Calculated properties

## Pb2ZrHfO6 [Pmm2]
LAK results
remark: doubtful
hole eff. mass (directional harmonic avg.): 0.649 m_e

## cubic SrZrO3
LDA results
polycrystalline Poisson's ratio ν (Hill average): 0.264
longitudinal wave velocity of the polycrystalline aggregate: 7.513 km/s
speed of sound (shear waves, polycrystal): 4.252 km/s
Debye temperature from elastic constants: 586.8 K
experimental value: SrZrO3 (Pnma): Poisson's ratio = 0.25

## InVO4 [I4_1/a], ε_[110] = -0.75%, uniaxial
PBEsol results
calculated Eg: 1.58 eV

## HfTi4Se10 [P-3m1]
optB88-vdW results
volume per atom: 23.1 Å³ per atom

## MnTe [P6_3/mmc], at 2 GPa
HSE06 results
magnetization M: 0.00 Bohr magnetons per atom

## NdLaAl2Si2 [Imm2]
PBE results
unit-cell parameter a: 4.277 Å
b: 4.283 Å
length of lattice vector c: 14.67 Å
D_calc: 4.861 g cm⁻³
mean nearest-neighbor separation: 2.709 Å

## PtCuSn2 [P-3m1], +1.6% biaxial strain in the (0001) plane, other dimensions held
PBEsol results
electronic density of states near the Fermi level (within about 0.2 eV): 0.400 states/eV per atom
mean Fermi velocity ⟨vF⟩: 8.633 10⁵ m/s
average of the two in-plane principal stresses (tension taken as positive): 3.584 GPa

## Sn4S2SeTe [C2/m]
PET-OMat-S (machine-learned potential) results
volume per atom: 27.5 Å³ per atom

## SnWO5 [Cc], ε_[010] = -3%, uniaxial
r2SCAN results
volume per atom: 11.9 Å³ per atom

## Te [Pm-3m], under uniaxial strain of -3% in the [110] direction, other dimensions fixed
rSCAN results
electronic density of states near the Fermi level (within about 0.2 eV): 0.536 states/eV per atom
mean Fermi velocity ⟨vF⟩: 15.89 10⁵ m/s
uniaxial stress (tension positive): -2.221 GPa

## LaScAl2O6 [R32]
LDA results
me*: 2.01 m_e

## In4AlSbAs6 [C222]
PET-OMAD-S (machine-learned potential) results
minimum optical phonon frequency ω_min at the Γ point (imaginary modes negative): 32.32 cm^-1

## PdCo5 [P-6m2]
SevenNet-l3i5 (machine-learned potential) results
minimum optical phonon frequency ω_min at the Γ point (imaginary modes negative): 56.83 cm^-1

## NbMo3Se8 [Pmm2], -2.25% (001) biaxial strain, out-of-plane dimension fixed
vdW-DF2 results
calculated Eg: 0.00 eV

## 2H-SiC [P6_3mc]
LDA results
volume per atom: 10.2 Å³ per atom
experimental value: volume = 10.34 Å³/atom (diffraction)

## CrTaNb2N4 [R-3m], on the lattice of TiTaNb2N4
PBEsol results
remark: doubtful
electronic density of states near the Fermi level (within about 0.2 eV): 0.461 states/eV per atom
largest on-site spin moment: 2.323 μB